| compound | space group | case | functional | remark | result | lab value |
|---|---|---|---|---|---|---|
| Au$_{2}$CuSbSe$_{4}$ | I$\bar{4}$2m, no. 121 | - | PBEsol | - | density of states within about 0.4 eV of the Fermi level 0.489 states/eV per atom; shear modulus (Hill average) 11.79 GPa; Young's modulus (Hill average) 33.44 GPa; elastic constant C11 77.72 GPa; elastic constant C12 61.72 GPa; elastic constant C13 63.60 GPa | - |
| Ca$_{2}$ZnO$_{3}$ | Immm, no. 71 | - | PBEsol | - | bulk modulus 115 GPa | - |
| CsCl-type CoGa | - | at 9 GPa | LDA | - | computed band gap 0.0 eV | - |
| Ag$_{3}$AuSe$_{2}$ | R32, no. 155 | on the lattice of Ag3AuS2 | r2SCAN | - | mean distance to the nearest neighbour 2.442 Å; mean distance from the Se site to its 4 nearest neighbours 2.462 Å | - |
| Ba2IrZnO6 | Fm-3m | - | HSE06 | not the ground state | largest spin moment on one atom 1.403 μB | - |
| MgZnSe2 | P-4m2 | at 6 GPa | PBEsol | - | lowest optical phonon at the zone centre (negative if imaginary) 51.30 cm⁻¹; mean lattice thermal conductivity at 300 K 6.333 W/(m K); lattice thermal conductivity across the c axis at 300 K 7.043 W/(m K); lattice thermal conductivity along the c axis at 300 K 4.915 W/(m K); mean lattice thermal conductivity at 300 K with a single isotope of each element 6.502 W/(m K) | - |
| 2H delafossite CuAlO$_{2}$ | - | +0.8% biaxial strain in the (10-10) plane | PBEsol | - | volume 10 Å³/atom | unstrained CuAlO2 (P63/mmc): volume 9.99 Å³/atom (diffraction) |
| ordered AgInTe$_{0.5}$Se$_{1.5}$ | C2, no. 5 | - | HSE06 | - | density 5.663 g/cm³; mean distance to the nearest neighbour 2.649 Å; lattice constant a 13.57 Å; lattice constant b 6.229 Å; lattice constant c 6.295 Å; β of the conventional cell 116.8 ° | - |
| Sr$_{2}$CdO$_{3}$ | Immm, no. 71 | - | HSE06 | doubtful: it includes the strain energy of another functional's geometry | energy of formation -2.1 eV/atom | - |
| In$_{2}$GeO | I$\bar{4}$2d, no. 122 | - | r2SCAN | without LO-TO splitting | top optical phonon 329 cm-1 | - |
| ordered CuZn$_{0.5}$Cd$_{0.5}$VO$_{4}$ | C2/m, no. 12 | - | r2SCAN | - | lattice constant a 8.787 Å; lattice constant b 5.804 Å; lattice constant c 6.408 Å; density 5.434 g/cm³; mean distance to the nearest neighbour 1.818 Å; β of the conventional cell 90.35 ° | - |
| K$_{2}$AcAlSe$_{4}$ | P2/m, no. 10 | - | PBEsol | - | bulk modulus 37 GPa | - |
| AsPO2F6 | P-1 | at 4 GPa | r2SCAN+D3(BJ) | - | longest distance from F to its first shell of neighbours 1.728 Å; change in volume -13.58 % | - |
| Si$_{3}$C | P3m1, no. 156 | at 5 GPa | r2SCAN | - | resistivity times mean free path, ρλ (in the basal plane) 19.49 10⁻¹⁶ Ω m²; resistivity times mean free path, ρλ (along c) 42.28 10⁻¹⁶ Ω m² | - |
| Ag5Pt | Cmmm | - | PBEsol | - | lowest optical phonon at the zone centre (negative if imaginary) 99.05 cm⁻¹ | - |
| Fe$_{2}$Pd$_{3}$Cu | P4/mmm, no. 123 | - | r2SCAN+SOC | - | density of states within about 0.2 eV of the Fermi level 0.640 states/eV per atom; largest spin moment on one atom 3.270 μB; largest orbital moment on one atom, in size 0.060 μB | - |